First-principles data

intermetallic TaPd₂Au₆ (001) in C2/m, no. 12, 12.2 Å thick film by MS-B86bl (remark: doubtful) -> density of electronic states g(E) within roughly 0.2 eV on either side of the Fermi level 0.591 states/eV per atom
Zn₂Mo₃O₈ (zinc molybdenum oxide) in P6₃mc, no. 186, Cr atom occupying a Zn lattice site (4-fold site), substituted fraction x = 1/4 by hybrid DFT (HSE06) (remark: doubtful: this method may have relaxed the cell to another structure than the given one) -> computed widest DOS gap near the Fermi level EF 0.320 eV, computed HOMO-LUMO energy gap ΔEHL 0.108 eV, net spin magnetization integrated over the cell 4 μ_B, maximum local spin moment 2.785 μ_B [experimental value: undoped Zn2Mo3O8 (polar hexagonal A2Mo3O8 (kamiokite type), P63mc): band gap = 1.75 eV (single crystal, optical transmittance)]
Y4CoIrPd in P2/m by DFT (r2SCAN) -> average distance from Ir to its 8 nearest neighbors 2.947 angstrom, average distance from Co to its 8 nearest neighbors 2.928 angstrom
W2RuNi in I4/mmm, (100) surface, 5.7 Å film by DFT-PBEsol -> vacuum work function 4.6 eV
intermetallic Ba₂Pt₃PdZn₄ in P4̄m2, no. 115, neutral Zn monovacancy (site 2 of 3), 30-atom host supercell by hybrid DFT (HSE06) -> density of electronic states g(E) within roughly 0.4 eV on either side of the Fermi level 0.248 states/eV per atom
RhPd₃As₈ (rhodium palladium arsenide) in R3̄, no. 148 by DFT-PBEsol -> density of electronic states g(E) within roughly 0.4 eV on either side of the Fermi level 0.327 states/eV per atom, modulus of rigidity (Hill average) 47.03 GPa, Young's modulus (Voigt–Reuss–Hill average) 126.5 GPa, C11 195.3 GPa, C12 102.4 GPa, C13 110.9 GPa
PbCs₂Cl₂At₂ (100) in I4/mmm, no. 139, 14.1 Å thick film by DFT (r2SCAN) -> computed band gap 2.6 eV
Ti₆CSb₂ in P6̄2m, no. 189, neutral native Sb interstitial, relative to the pure elements, supercell of 27 atoms by optPBE-vdW (remark: doubtful: it includes the strain energy of another functional's geometry) -> defect formation enthalpy ΔHf 1.7 eV
hexagonal Y₂O₃ (101̄1) in P3̄m1, no. 164, 5.5 Å thick film by DFT (r2SCAN) -> EA 1.3 eV [experimental value: Y2O3 (Ia-3): electron affinity = 1.84 eV]
BaMnGa₂Ge (barium manganese gallium germanide) in P2/m, no. 10, In atom occupying a Ge lattice site, substituted fraction x = 1/6 by r2SCAN+rVV10 -> density of electronic states g(E) within roughly 0.4 eV on either side of the Fermi level 0.365 states/eV per atom
MgScAu2Si2 in P-6m2, (11-20) surface, 8.4 Å film by DFT (r2SCAN) -> vacuum work function 4.3 eV
CuAuO₂ (copper gold oxide) in I4₁22, no. 98, Sn atom occupying an Au lattice site, substituted fraction x = 1/8 by DFT (LDA) (remark: doubtful: it includes the strain energy of another functional's geometry) -> ΔE_sub -2.3 eV
BiSrBS₄ in P1̄, no. 2, neutral H in an interstitial position, relative to the pure elements, supercell of 28 atoms by vdW-DF-cx (remark: doubtful: it includes the strain energy of another functional's geometry) -> defect formation enthalpy ΔHf 1.1 eV
CsCuAs in P-1 by PET-OMat-S (machine-learned potential) -> atomic volume 32 Å3/atom
intermetallic CaMgSn₆ in P4/mmm, no. 123 by DFT-PBEsol -> density of electronic states g(E) within roughly 0.4 eV on either side of the Fermi level 0.460 states/eV per atom
CuGaSn₂O₆ (copper gallium tin oxide) in R3, no. 146, Pb atom occupying a Ga lattice site, substituted fraction x = 1/4 by DFT (r2SCAN) -> ΔE_sub 2.6 eV